{"formula": "MgP4", "sg": "P2_1/c", "xc": "r2SCAN", "density [g/cm³]": 2.50, "energy above competing phases [meV/atom]": -110, "cohesive energy [eV/atom]": 3.46, "expt.": "density = 2.56 g/cm³ (CdP4 type, powder, directly measured density)"}
{"formula": "VSi2", "sg": "I4/mmm", "xc": "PBEsol", "shear modulus [GPa]": 136, "Young's modulus [GPa]": 329, "expt.": "VSi2 (P6222): shear modulus = 147.9 GPa (single crystal, Hill average of measured single-crystal elastic constants), Young's modulus = 331 GPa"}
{"formula": "LaBi2", "sg": "P2_1/c", "xc": "r2SCAN+rVV10", "volume [Å³ per atom]": 32.9}
{"formula": "Lu4Cu3ZnSn4", "sg": "P6_3/mmc", "xc": "r2SCAN", "volume [Å³ per atom]": 21.5}
{"formula": "Rh4Pd4Ge", "sg": "I4/mmm", "xc": "r2SCAN, intrinsic part, bands filled at 300 K", "remark": "without its moments", "spin Hall conductivity in r2SCAN [ħ/e S/cm]": 780, "spin Hall conductivity in r2SCAN with the spin along its own flow [ħ/e S/cm]": 79}
{"formula": "LiTi3Pt2O", "sg": "Fd-3m", "xc": "r2SCAN", "formation energy [eV per atom]": -1.35}
{"formula": "Pd2AuZn", "sg": "P4/mmm", "xc": "r2SCAN", "computed band gap [eV]": 0.00}
{"formula": "CuCo4InSe8(311)", "sg": "F-43m", "case": "spin-unpolarized", "xc": "r2SCAN", "surface energy [J/m²]": 0.65}
{"formula": "Zn4Si8O17(BO3)2(01-1)", "sg": "P1", "xc": "r2SCAN", "surface energy [J/m²]": 1.05}
{"formula": "Hf4V3C3Cl7F", "sg": "P3m1", "xc": "r2SCAN", "density [g/cm³]": 6.10, "energy above competing phases [meV/atom]": 86, "cohesive energy [eV/atom]": 5.64, "states at Fermi level [per eV per atom]": 0.13}
{"formula": "NaGe2Br5(31-2)", "sg": "C2", "xc": "r2SCAN+rVV10", "surface energy [J/m²]": 0.19}
{"formula": "Nb5V4O12", "sg": "Pm", "xc": "r2SCAN+U", "volume [Å³ per atom]": 11.3}
{"formula": "GaTaO4", "sg": "I4_1md", "case": "temperature: 300", "xc": "Boltzmann equation in PET-MAD, on a structure that the potential relaxed and DFT didn't", "share of the lattice thermal conductivity that is tunnelling between modes at 300 K by the Boltzmann equation in a learned potential [%]": 7.75, "share of the heat-carrying phonons' scattering that is by four-phonon collisions at 300 K by the Boltzmann equation in a learned potential [%]": 6.1, "free path beyond which half of the heat is carried at 300 K by the Boltzmann equation in a learned potential [nm]": 18.5, "lattice thermal conductivity along a at 300 K by the Boltzmann equation in a learned potential [W/(m K)]": 6.89, "lattice thermal conductivity along b at 300 K by the Boltzmann equation in a learned potential [W/(m K)]": 6.89, "lattice thermal conductivity along c at 300 K by the Boltzmann equation in a learned potential [W/(m K)]": 9.30}
{"formula": "BiTe(100)", "sg": "Fm-3m", "xc": "r2SCAN+rVV10", "surface energy [J/m²]": 0.22}
{"formula": "NiTiSi2O7", "sg": "P21", "case": "temperature: 300", "xc": "Boltzmann equation in PET-OMat, on a structure that the potential relaxed and DFT didn't", "share of the lattice thermal conductivity that is tunnelling between modes at 300 K by the Boltzmann equation in a learned potential [%]": 13.55, "share of the heat-carrying phonons' scattering that is by four-phonon collisions at 300 K by the Boltzmann equation in a learned potential [%]": 8.3, "free path beyond which half of the heat is carried at 300 K by the Boltzmann equation in a learned potential [nm]": 26.5, "lattice thermal conductivity along a at 300 K by the Boltzmann equation in a learned potential [W/(m K)]": 4.23, "lattice thermal conductivity along b at 300 K by the Boltzmann equation in a learned potential [W/(m K)]": 3.26, "lattice thermal conductivity along c at 300 K by the Boltzmann equation in a learned potential [W/(m K)]": 4.12}
{"formula": "Mg2VO4", "sg": "I4_1/amd", "xc": "r2SCAN+U", "remark": "the magnetic order is undecided", "net magnetic moment [μB per atom]": 0.14}